{"formula": "HfSi3O8", "sg": "Fmm2", "xc": "HSE06@PBE", "calculated VBM–CBM gap [eV]": 6.51}
{"formula": "TiNb₂N₃", "sg": "P3̄m1, no. 164", "xc": "DFT (PBEsol)", "calculated VBM–CBM gap [eV]": 0.00}
{"formula": "wurtzite BeTe", "sg": "P6₃mc, no. 186", "xc": "HSE06@PBE", "calculated VBM–CBM gap [eV]": 2.89, "measured": "BeTe (zinc blende, F-43m): band gap 2.8 eV (300 K, indirect, optical reflection)"}
{"formula": "ZnTe", "sg": "F-43m", "xc": "WC", "calculated VBM–CBM gap [eV]": 0.97, "measured": "band gap 2.28 eV (cubic, 300 K, direct)"}
{"formula": "Ba2NbSnSe6", "sg": "P4/mmm", "xc": "RPBE", "calculated VBM–CBM gap [eV]": 0.00}
{"formula": "Sb₂SeTe₂", "case": "2D slab, under an in-plane biaxial strain of +2.4%", "xc": "hybrid DFT (HSE06)", "calculated VBM–CBM gap [eV]": 0.77}
{"formula": "CdZnS₂", "sg": "P3m1, no. 156", "xc": "HSE06@PBE", "calculated VBM–CBM gap [eV]": 2.43}
{"formula": "HfPtS₄", "sg": "P2/m, no. 10", "xc": "GW (G0W0 from LDA)", "remark": "doubtful: the step to a band edge, which was taken from another method's bands, may not hold here", "calculated VBM–CBM gap [eV]": 1.28}
{"formula": "HgZnS₂", "sg": "P6₃mc, no. 186", "xc": "PBE0@PBE", "calculated VBM–CBM gap [eV]": 2.06}
{"formula": "NaReS₄", "sg": "I4₁/amd, no. 141", "xc": "HSE06@PBE", "calculated VBM–CBM gap [eV]": 1.14}
{"formula": "Cd3SSe2", "sg": "Cm", "case": "-0.5% uniaxial strain along [001]", "xc": "vdW-DF-C09", "calculated VBM–CBM gap [eV]": 0.71}
{"formula": "HgBr", "sg": "I4/mmm, no. 139", "case": "-0.8% strain applied along the [100] axis", "xc": "HSE06@PBE", "calculated VBM–CBM gap [eV]": 2.69}
{"formula": "Ge₇Si", "sg": "P3m1, no. 156", "case": "(0001) biaxial strain, ε = +1%", "xc": "DFT (PBEsol)", "calculated VBM–CBM gap [eV]": 0.00}
{"formula": "LiNbO2", "sg": "P63/mmc", "case": "-0.5% biaxial strain in the (0001) plane", "xc": "RPBE", "calculated VBM–CBM gap [eV]": 1.69}
{"formula": "ScIn₃O₆", "sg": "R3, no. 146", "case": "under biaxial strain of +1.6% in the (0001) plane, other dimensions fixed", "xc": "PW91", "calculated VBM–CBM gap [eV]": 1.83}
{"formula": "AgCuGa₂Se₄", "sg": "I4̄, no. 82", "xc": "DFT (PBEsol)", "remark": "doubtful: the gap is so narrow that the bands may be crossed or inverted", "calculated VBM–CBM gap [eV]": 0.12}
{"formula": "InGaAsBi", "sg": "R3m", "xc": "DFT (PBEsol)", "calculated VBM–CBM gap [eV]": 0.00}
{"formula": "Mg₂ZnO₃", "sg": "P3̄m1, no. 164", "case": "(0001) biaxial strain, ε = -1.2%", "xc": "DFT-LDA", "calculated VBM–CBM gap [eV]": 3.05}
{"formula": "t-HfO₂", "xc": "SCAN", "calculated VBM–CBM gap [eV]": 5.14, "measured": "HfO2 (phase not stated): band gap 5.5 eV (approximate)"}
{"formula": "PbO", "sg": "Pmn2₁, no. 31", "case": "(010) biaxial strain, ε = +1.5%", "xc": "r2SCAN+rVV10", "calculated VBM–CBM gap [eV]": 2.05, "measured": "unstrained PbO (phase not stated): band gap 2.0 eV (indirect)"}
{"formula": "ScZnInO4", "sg": "R3m", "xc": "TPSS", "calculated VBM–CBM gap [eV]": 1.62}
{"formula": "Sb₂STe₂", "case": "2D slab", "xc": "PBE0@PBE", "calculated VBM–CBM gap [eV]": 2.05}
{"formula": "Ti₂SSe₃", "case": "2D slab, at the lattice parameters of Sn₂SSe₃", "xc": "DFT (r2SCAN)", "calculated VBM–CBM gap [eV]": 0.97}
{"formula": "AlBSb₂", "sg": "Pmma, no. 51", "case": "pressure: 3 GPa", "xc": "hybrid DFT (HSE06)", "calculated VBM–CBM gap [eV]": 0.00}
{"formula": "GeSi₅N₈", "sg": "Pm, no. 6", "case": "+2.4% strain applied along the [001] axis", "xc": "HSE06@PBE", "calculated VBM–CBM gap [eV]": 5.43}
{"formula": "BiAsSe₂Te", "case": "2D slab", "xc": "DFT (PBE)", "calculated VBM–CBM gap [eV]": 0.90}
{"formula": "YInAl₂O₆", "sg": "R32, no. 155", "xc": "DFT (PBE)", "calculated VBM–CBM gap [eV]": 2.22}
{"formula": "BaI₂", "sg": "P3̄m1, no. 164", "xc": "HSE06@PBE", "calculated VBM–CBM gap [eV]": 4.46}
{"formula": "BaCd₂P₂", "sg": "P3̄m1, no. 164", "case": "(0001) biaxial strain, ε = -0.8%", "xc": "DFT (PBE)", "calculated VBM–CBM gap [eV]": 0.78, "measured": "unstrained BaCd2P2 (P-3m1): band gap 1.46 eV (powder, photoluminescence)"}
{"formula": "hexagonal BN", "xc": "GW (G0W0 from PBE)", "calculated VBM–CBM gap [eV]": 5.07, "measured": "band gap 6.0 eV (hexagonal (α-BN), approximate)"}
{"formula": "ScAlO₃", "sg": "R3c, no. 161", "xc": "hybrid DFT (HSE06)", "calculated VBM–CBM gap [eV]": 6.70}
{"formula": "BaHfN₂", "sg": "R3m, no. 160", "xc": "HSE06@PBE", "calculated VBM–CBM gap [eV]": 2.73, "measured": "BaHfN2 (P4/nmm): band gap 2.17 eV (polycrystal, optical absorption edge)"}